Crystal; Symmetry; Theory; Lattice parameter a [Å]; Lattice parameter b [Å]; Unit cell dimension c [Å]; observed
WTe₂ (tungsten ditelluride); Pmn2₁; r2SCAN-L; 3.529; 6.314; 15.083; a = 3.477, b = 6.249, c = 14.018 Å (single crystal, 113 K, single-crystal X-ray diffraction, on the paper's own axes)